compound  symmetry  system  theory  remark  computed energy gap [eV]  measured
trigonal ordered MoSe₁.₅Te₀.₅  P3m1  -1% uniaxial strain along [11-20]  HSE06@PBE  -  1.01  MoSe1.5Te0.5 (alloy, P63/mmc): optical gap 1.42 eV (1 layer, photoluminescence peak)
orthorhombic Ga₂AsCl  Pmn2₁  +3.38% shear strain between [001] and [010]  LAK  -  0.19  -
rhombohedral ScAlO₃  R3c  -  RPBE  -  4.76  -
tetragonal CsYTi₂O₆  P4/mmm  at 5 GPa  PBE  -  1.54  -
orthorhombic ordered Mg₀.₂Cd₀.₈Te  Imm2  -  HSE06@PBE  -  1.57  -
monoclinic Zn₄S₃O  Cm  -2.4% biaxial strain in the (010) plane  PBE+D3(BJ)  -  0.88  -
B5AlN6  R3  -  WC  -  5.07  -
orthorhombic ordered CdS₀.₅Se₀.₅  I2₁2₁2₁  +1% biaxial strain in the (001) plane  LDA  -  0.42  -
orthorhombic BaPbTi₂O₆  Pmm2  -  HSE06  -  3.27  -
trigonal Ga₃PAs₂  P3m1  -  mBJ  -  1.88  -
InGaAlP3  P3m1  -  HSE06@PBE  -  1.75  -
ordered SnSe₀.₇₅S₀.₂₅Te  -  atomically thin sheet  HSE03  doubtful: the step to a band edge, which was taken from another method's bands, may not hold here  0.00  -
orthorhombic TiSnS₄  Imma  at 4 GPa  PBEsol  -  0.00  -
tetragonal Ca₂BiTaO₆  I4/m  -  LDA  -  2.46  -
defect chalcopyrite CdGa₂Se₄  I-4  -  HSE06@PBE  -  2.28  band gap 2.43 eV (single crystal, photoelectric measurements)
orthorhombic Li₃NbO₄  Pnma  -  HSE06  -  6.78  -